DFT results

| Crystal | Symmetry | Theory | Volume [Å³ per atom] | experiment |
|---|---|---|---|---|
| NaNi<sub>2</sub>AlO<sub>6</sub> | No. 162 | r²SCAN+rVV10 | 11 | - |
| NiIrPS<sub>3</sub> | No. 4 | r²SCAN+rVV10 | 15 | - |
| Hf4N5I | P-3m1 | PBE | 15 | - |
| Li<sub>4</sub>Ni<sub>2</sub>Ga<sub>2</sub>Ge | No. 156 | r2SCAN | 13 | - |
| RbCu<sub>2</sub>Br<sub>3</sub> | No. 63 | r2SCAN | 28 | - |
| KCuI<sub>2</sub> | No. 12 | r²SCAN+rVV10 | 37 | - |
| CaAgSb | No. 62 | r²SCAN+rVV10 | 25 | volume = 24.75 Å³/atom (diffraction) |
| ZrCoSi<sub>2</sub> | No. 63 | PBE | 15 | - |
| SrDyV<sub>2</sub>O<sub>6</sub> | No. 2 | r²SCAN+U | 11 | - |
| InBr | No. 225 | r2SCAN | 36 | InBr (Cmcm): volume = 32.67 Å³/atom (diffraction) |
| KNi2Te3 | R-3m | r2SCAN | 28 | - |
| anticotunnite Cs<sub>2</sub>Se | - | r²SCAN+rVV10 | 43 | - |